Simulation summary

rhombohedral ZrTeHI [R3m, rhombohedral]
functional: rVV10
calculated band gap: 1.19 eV

triclinic SiCO4 [P1, triclinic]
functional: PBEsol
calculated band gap: 6.37 eV

4H-silicon carbide [P6_3mc, hexagonal]
functional: WC
calculated band gap: 2.15 eV
measured: band gap = 3.26 eV (4H polytype)

triclinic NbIO4F2 [P1, triclinic]
functional: RS-DDH
calculated band gap: 5.12 eV

Ba4PBiO [I4mm], +0.75% shear strain between [100] and [001]
functional: vdW-DF-cx
calculated band gap: 0.76 eV

Fe2Ta2TeSe5 [Pm]
functional: r2SCAN
remark: not the ground state
calculated band gap: 0.00 eV

hexagonal Ga2CaSi2 [P6_3/mmc, hexagonal], on the lattice of CaAl2Si2
functional: MS0
calculated band gap: 0.00 eV

Cs4Sn3PbSb4 [P3m1]
functional: r2SCANh
calculated band gap: 0.54 eV

tetragonal GaIr2Sr2Si [P4mm, tetragonal], on the lattice of Sr2Ir2GaGe
functional: HSE06
calculated band gap: 0.00 eV

trigonal TaFeCSe2 [P3m1, trigonal]
functional: HSE06+D3(BJ)
calculated band gap: 0.00 eV

orthorhombic In2GaZnAu4La2 [C222, orthorhombic]
functional: HISS
calculated band gap: 0.00 eV

orthorhombic GeAsSe [Pnna, orthorhombic], +3% biaxial strain in the (001) plane
functional: r2SCAN+D3(BJ)-ATM
calculated band gap: 1.49 eV

SnS2 [Fd-3m], -1.2% uniaxial strain along [001]
functional: LDA+SOC
calculated band gap: 1.07 eV
measured: unstrained SnS2 (P-3m1): band gap = 2.28 eV (single crystal, 300 K, indirect, XPS and IPES)

trigonal MoNbS3Se [P3m1, trigonal], -1.5% uniaxial strain along [11-20]
functional: rVV10
calculated band gap: 0.00 eV

monoclinic GdSiO [C2/m, monoclinic]
functional: r2SCANh
calculated band gap: 1.20 eV

trigonal In8P4As3Sb [P3m1, trigonal]
functional: r2SCAN
calculated band gap: 0.00 eV

orthorhombic Al3AsSb2 [Imm2, orthorhombic]
functional: CAM-B3LYP
calculated band gap: 4.41 eV

tetragonal CuPdSc [I4mm, tetragonal]
functional: HSE06
calculated band gap: 0.00 eV

rhombohedral ZnHg3S3Te [R3m, rhombohedral]
functional: HISS
calculated band gap: 1.08 eV

Mg2Pb2SSe3 [P3m1]
functional: HSE06
calculated band gap: 1.97 eV

tetragonal ZnHg4S5 [I-4m2, tetragonal], +1% uniaxial strain along [100]
functional: HSE06
calculated band gap: 0.75 eV

monoclinic Sn2W2Te5Se3 [Pm, monoclinic]
functional: M06-SX
calculated band gap: 0.00 eV

tetragonal LaBa2O3F [P4/nmm, tetragonal]
functional: DSH
calculated band gap: 5.49 eV

monoclinic Pb3SeTe2 [C2/c, monoclinic]
functional: B3LYP
calculated band gap: 1.41 eV